Q: What does a learned potential, on a structure that the potential relaxed and DFT didn't give for ScTaO3F2 in Pc?
A: The volume of the MLFF-optimized structure without DFT optimization is 12.91 Å3/atom, the energy of formation ΔEf from a machine-learned interatomic potential at the geometry optimized with that potential rather than DFT is -3.610 eV per atom and the machine-learned force field energy above the hull of competing phases (MLFF-optimised geometry, not optimised by DFT) is 57 meV/atom.

Q: What does a learned potential, on a structure that the potential relaxed and DFT didn't give for ScIrH in P4/mmm?
A: The volume of the MLFF-optimized structure without DFT optimization is 11.74 Å3/atom, the energy of formation ΔEf from a machine-learned interatomic potential at the geometry optimized with that potential rather than DFT is -0.733 eV per atom and the machine-learned force field energy above the hull of competing phases (MLFF-optimised geometry, not optimised by DFT) is 75 meV/atom.

Q: What does a learned potential, on a structure that the potential relaxed and DFT didn't give for orthorhombic AgAuS in No. 63?
A: The volume of the MLFF-optimized structure without DFT optimization is 19.96 Å3/atom, the energy of formation ΔEf from a machine-learned interatomic potential at the geometry optimized with that potential rather than DFT is -0.020 eV per atom and the machine-learned force field energy above the hull of competing phases (MLFF-optimised geometry, not optimised by DFT) is 32 meV/atom.

Task: estimate the a learned potential, on a structure that the potential relaxed and DFT didn't result for PtBe3B in R3c.
Answer: volume of the MLFF-optimized structure without DFT optimization 9.63 Å3/atom, energy of formation ΔEf from a machine-learned interatomic potential at the geometry optimized with that potential rather than DFT -0.081 eV per atom and machine-learned force field energy above the hull of competing phases (MLFF-optimised geometry, not optimised by DFT) 380 meV/atom

Task: estimate the a learned potential, on a structure that the potential relaxed and DFT didn't result for tetragonal ordered In0.5Ga0.5 in No. 123.
Answer: volume of the MLFF-optimized structure without DFT optimization 21.91 Å3/atom, energy of formation ΔEf from a machine-learned interatomic potential at the geometry optimized with that potential rather than DFT 0.035 eV per atom and machine-learned force field energy above the hull of competing phases (MLFF-optimised geometry, not optimised by DFT) 35 meV/atom

Experiment gives MgNb2O6 (Pbcn) a volume of 11.31 Å³/atom (diffraction) and a formation enthalpy of -2576 kJ/mol (powder, DSC heat of reaction of MgO with Nb2O5).
Q: What does a learned potential, on a structure that the potential relaxed and DFT didn't give for rhombohedral MgNb2O6 in No. 146?
A: The volume of the MLFF-optimized structure without DFT optimization is 12.50 Å3/atom, the energy of formation ΔEf from a machine-learned interatomic potential at the geometry optimized with that potential rather than DFT is -2.898 eV per atom and the machine-learned force field energy above the hull of competing phases (MLFF-optimised geometry, not optimised by DFT) is 97 meV/atom.

Q: What does a learned potential, on a structure that the potential relaxed and DFT didn't give for rhombohedral Re4B in No. 161?
A: The volume of the MLFF-optimized structure without DFT optimization is 13.49 Å3/atom, the energy of formation ΔEf from a machine-learned interatomic potential at the geometry optimized with that potential rather than DFT is 0.210 eV per atom and the machine-learned force field energy above the hull of competing phases (MLFF-optimised geometry, not optimised by DFT) is 360 meV/atom.

Q: What does a learned potential, on a structure that the potential relaxed and DFT didn't give for trigonal ScCuBeP2 in No. 156?
A: The volume of the MLFF-optimized structure without DFT optimization is 14.88 Å3/atom, the energy of formation ΔEf from a machine-learned interatomic potential at the geometry optimized with that potential rather than DFT is -0.803 eV per atom and the machine-learned force field energy above the hull of competing phases (MLFF-optimised geometry, not optimised by DFT) is 9 meV/atom.

Q: What does a learned potential, on a structure that the potential relaxed and DFT didn't give for tetragonal La2RuCuSb4 in No. 115?
A: The volume of the MLFF-optimized structure without DFT optimization is 24.56 Å3/atom, the energy of formation ΔEf from a machine-learned interatomic potential at the geometry optimized with that potential rather than DFT is -0.731 eV per atom and the machine-learned force field energy above the hull of competing phases (MLFF-optimised geometry, not optimised by DFT) is 138 meV/atom.

Task: estimate the a learned potential, on a structure that the potential relaxed and DFT didn't result for hexagonal YNi2Ir3 in No. 191.
Answer: volume of the MLFF-optimized structure without DFT optimization 15.50 Å3/atom, energy of formation ΔEf from a machine-learned interatomic potential at the geometry optimized with that potential rather than DFT -0.425 eV per atom and machine-learned force field energy above the hull of competing phases (MLFF-optimised geometry, not optimised by DFT) 18 meV/atom

Q: What does a learned potential, on a structure that the potential relaxed and DFT didn't give for rhombohedral Ir3BeB in No. 161?
A: The volume of the MLFF-optimized structure without DFT optimization is 12.34 Å3/atom, the energy of formation ΔEf from a machine-learned interatomic potential at the geometry optimized with that potential rather than DFT is 0.075 eV per atom and the machine-learned force field energy above the hull of competing phases (MLFF-optimised geometry, not optimised by DFT) is 440 meV/atom.

Q: What does a learned potential, on a structure that the potential relaxed and DFT didn't give for monoclinic KHTeO3 in No. 4?
A: The volume of the MLFF-optimized structure without DFT optimization is 16.28 Å3/atom, the energy of formation ΔEf from a machine-learned interatomic potential at the geometry optimized with that potential rather than DFT is -1.391 eV per atom and the machine-learned force field energy above the hull of competing phases (MLFF-optimised geometry, not optimised by DFT) is 51 meV/atom.

Q: What does a learned potential, on a structure that the potential relaxed and DFT didn't give for Ta2BeSi in Amm2?
A: The volume of the MLFF-optimized structure without DFT optimization is 13.87 Å3/atom, the energy of formation ΔEf from a machine-learned interatomic potential at the geometry optimized with that potential rather than DFT is -0.572 eV per atom and the machine-learned force field energy above the hull of competing phases (MLFF-optimised geometry, not optimised by DFT) is 20 meV/atom.

Q: What does a learned potential, on a structure that the potential relaxed and DFT didn't give for V5BeB3P3 in P3m1?
A: The volume of the MLFF-optimized structure without DFT optimization is 10.64 Å3/atom, the energy of formation ΔEf from a machine-learned interatomic potential at the geometry optimized with that potential rather than DFT is -0.722 eV per atom and the machine-learned force field energy above the hull of competing phases (MLFF-optimised geometry, not optimised by DFT) is 46 meV/atom.

Task: estimate the a learned potential, on a structure that the potential relaxed and DFT didn't result for cubic CsNa12Bi in No. 226.
Answer: volume of the MLFF-optimized structure without DFT optimization 39.97 Å3/atom, energy of formation ΔEf from a machine-learned interatomic potential at the geometry optimized with that potential rather than DFT -0.067 eV per atom and machine-learned force field energy above the hull of competing phases (MLFF-optimised geometry, not optimised by DFT) 67 meV/atom

Task: estimate the a learned potential, on a structure that the potential relaxed and DFT didn't result for orthorhombic YRe2Al4 in No. 63.
Answer: volume of the MLFF-optimized structure without DFT optimization 17.12 Å3/atom, energy of formation ΔEf from a machine-learned interatomic potential at the geometry optimized with that potential rather than DFT -0.317 eV per atom and machine-learned force field energy above the hull of competing phases (MLFF-optimised geometry, not optimised by DFT) 110 meV/atom